Simulation summary

BiSbTe3 in R3m, at a pressure of 6 GPa by PET-MAD-S 1.6 (machine-learned potential) -> volume 29.4 Å3/atom
awaruite (FeNi3) by DFT-PBE -> volume 11.1 Å3/atom [experiment: volume 11.14 Å³/atom (diffraction)]
cobaltous oxide (CoO) in P4_2/mmc by WC -> volume 9.2 Å3/atom [experiment: CoO (Fm-3m): volume 9.71 Å³/atom (diffraction)]
V6Cu2CO in P4/mmm by DFT-PBE -> volume 12.1 Å3/atom
GeSi13 in Cm, -4.5% biaxial strain in the (001) plane by DFT-PBEsol -> volume 19.1 Å3/atom
ScAlN2 in P4/mmm by DFT-r2SCAN -> volume 10.0 Å3/atom
NbTiSr2O6 in P4/mmm, ε_biax = +0.5% in the (001) plane by PET-MAD-S 1.6 (machine-learned potential) -> volume 12.7 Å3/atom
Rh2CeP2 in P4/nmm by MACE-MPA-0 (machine-learned potential) -> volume 16.5 Å3/atom
CdHgZnS3 in P3m1 by Stillinger-Weber (force field) -> volume 23.1 Å3/atom
Hf3TiN4 in R-3m by DFT-r2SCAN -> volume 11.0 Å3/atom
Ti3YLa2O9 in P4/mmm by DFT-r2SCAN -> volume 11.9 Å3/atom
MoB in I41/amd, +2% uniaxial strain along [100] by PET-MAD-S 1.6 (machine-learned potential) -> volume 10.4 Å3/atom [experiment: unstrained MoB (I41/amd): volume 10.23 Å³/atom (diffraction)]
BiSb3SeTe5 in R3m, under uniaxial strain of -1.5% in the [1-100] direction by PBE+D3(BJ) -> volume 30.9 Å3/atom
SnHgNi2 in P-3m1 by DFT-PBEsol -> volume 16.8 Å3/atom
calcium diiodide (CaI2) in Pnnm by PW91 -> volume 42.0 Å3/atom
Sn2ZnO3 in C2/m, +2% biaxial strain in the (001) plane by DFT-r2SCAN -> volume 16.8 Å3/atom
W3VNb2 in Cmmm by DFT-PBE -> volume 16.2 Å3/atom
anti-La2O3-type Mg3Sb2, ε_biax = -1% in the (11-20) plane by PET-OMat-S (machine-learned potential) -> volume 26.3 Å3/atom [experiment: unstrained Mg3Sb2 (P-3m1): volume 26.18 Å³/atom (diffraction)]
InPS4 in I-4, ε_biax = +1% in the (001) plane by DFT-PBE -> volume 26.3 Å3/atom [experiment: unstrained InPS4 (I-4): volume 23.87 Å³/atom (diffraction)]
niobium monoarsenide (NbAs) in I4_1md, under uniaxial strain of +1.5% in the [100] direction by PET-OMat-S+D3(BJ) (machine-learned potential) -> volume 17.3 Å3/atom [experiment: unstrained NbAs (I41md): volume 17.39 Å³/atom (diffraction)]
Zn3MgO4 in Cm, under uniaxial strain of -0.5% in the [001] direction by DFT-PBE -> volume 12.3 Å3/atom
zincblende zinc monoxide, under uniaxial strain of -1.5% in the [111] direction by DFT-PBEsol -> volume 11.8 Å3/atom [experiment: unstrained ZnO (P63mc): volume 11.90 Å³/atom (293 K, diffraction)]
cubic perovskite lead(II) titanate, input space group Pmmm, No. 47 by DFT-PBE -> volume 12.6 Å3/atom [experiment: PbTiO3 (P4mm): volume 12.62 Å³/atom (298 K, diffraction)]
InGaAlSb3 in P1, P1 order with 56% unlike pairs by DFT-PBEsol -> volume 30.7 Å3/atom
AuNaCl2 in P4/mmm by DFT-PBE -> volume 22.4 Å3/atom
BiBa2SbO6 in Fm-3m, ε_biax = -1.2% in the (001) plane by DFT-r2SCAN -> volume 15.5 Å3/atom [experiment: unstrained BiBa2SbO6 (Fm-3m): volume 15.79 Å³/atom (diffraction)]
stannite-type HgCu2SiTe4, under uniaxial strain of +0.75% in the [110] direction by DFT-r2SCAN -> volume 28.1 Å3/atom
VZr2HfO8 in I-42m by PET-OMat-S (machine-learned potential) -> volume 11.2 Å3/atom
Al2NiHf in I4/mmm, at a pressure of 4.5 GPa by DFT-PBE -> volume 15.2 Å3/atom
trigonal Te in P3121 by PBE+D3(BJ) -> volume 32.0 Å3/atom [experiment: volume 34.00 Å³/atom (diffraction)]
NiHf3 in P6_3/mmc, at a pressure of 5 GPa by CHGNet 0.3.0 (machine-learned potential) -> volume 18.2 Å3/atom
Cu2SnGeO6 in R3 by MACE-MPA-0 (machine-learned potential) -> volume 11.0 Å3/atom